Simulation summary

When pyrite-type PtSb2 (Pa-3) is calculated with LDA, the D(E) averaged from about 0.4 eV below to about 0.4 eV above EF is 0.179 states/eV per atom.
When rock salt scandium arsenide (at 2 GPa) is calculated with GGA-PBEsol, the D(E) averaged from about 0.2 eV below to about 0.2 eV above EF is 0.138 states/eV per atom, the unscreened plasma energy averaged over polarisation directions is 3.214 eV and the direction-averaged ρλ is 36.05 10⁻¹⁶ Ω m².
We ran MS2 on tetragonal AlB₂N₃ (No. 119) (-0.8% biaxial strain in the (001) plane) and found that its me* is 0.43 m_0.
Experimentally, CdSe (P63mc) has a density of 5.6738 g/cm³ (cadmoselite, X-ray density) and a = 4.3 Å (hexagonal, point group 6mm, single crystal). When cadmoselite (cadmium selenide) is calculated with GGA-PBEsol, the mass density is 5.624 g/cm3, the average nearest-neighbour interatomic distance is 2.636 Å, the lattice parameter a is 4.308 Å, the c-axis lattice parameter is 7.031 Å and the average nearest-neighbor distance at the 4-coordinate Cd site is 2.638 Å.
Measurements on unstrained SrF2 (cubic, Fm-3m) find a thermal conductivity of 8.3 W/(m K) (single crystal, 300 K). When cubic SrF2 (Fm-3m) (+1.5% biaxial strain in the (110) plane) is calculated with PET-OMAD-S (machine-learned potential), the lattice thermal conductivity at 300 K, averaged over x, y and z is 5.818 W/m·K and the lattice thermal conductivity (κxx + κyy + κzz)/3 at 300 K with one isotope per element is 5.824 W/m·K.
In the lab, MgF2 (P42/mnm) at ambient pressure shows an optical gap of 11.8 eV (single crystal). When rutile MgF2 (P42/mnm) (at 4 GPa) is calculated with GGA-PBEsol, the computed minimum direct band gap is 7.129 eV.
As measured, SrSe (Fm-3m) has a band gap of 3.81 eV (NaCl type, single crystal, 2 K, indirect, X conduction band to Gamma valence band). We ran r²SCAN on rock-salt SrSe (Fm-3m) and found that its computed energy band gap is 2.7 eV.
In experiments on YOF (R-3m), the volume is 13.10 Å³/atom (diffraction). When rhombohedral YOF (R-3m) is calculated with GGA-PBEsol, the mean atomic volume is 13 Å³/atom.
When rhombohedral PbHgO₂ (No. 166) is calculated with GGA-PBEsol, the mass density is 8.933 g/cm3, the average nearest-neighbour interatomic distance is 2.122 Å, the lattice parameter a is 3.812 Å and the average nearest-neighbor distance at the 6-coordinate Pb site is 2.539 Å.
When silver subfluoride (Ag2F) (P-3m1) (+2% uniaxial strain along [1-100], other dimensions held) is calculated with GGA-PBEsol, the D(E) averaged from about 0.2 eV below to about 0.2 eV above EF is 0.126 states/eV per atom, the unscreened plasma energy averaged over polarisation directions is 4.658 eV, the direction-averaged ρλ is 22.95 10⁻¹⁶ Ω m², the strain energy per atom is 2.184 meV per atom and the uniaxial normal stress (compression negative) is 2.337 GPa.
When MgZnSe2 (P3m1) is calculated with revPBE, the lowest optical phonon frequency at Γ (imaginary shown as negative) is 52.72 cm⁻¹.
We ran optB86b-vdW on tetragonal Ru₂AlSi (No. 123) (1 + 1 superlattice) and found that its resistivity–mean free path product in the basal plane is 8.912 10⁻¹⁶ Ω m², its out-of-plane (c-axis) ρλ product is 9.913 10⁻¹⁶ Ω m², its ν (Hill average) is 0.282, its longitudinal wave speed cL in a polycrystal is 6.963 km/s, its transverse elastic wave velocity in the polycrystal is 3.834 km/s and its ΘD (elastic) is 542.6 K.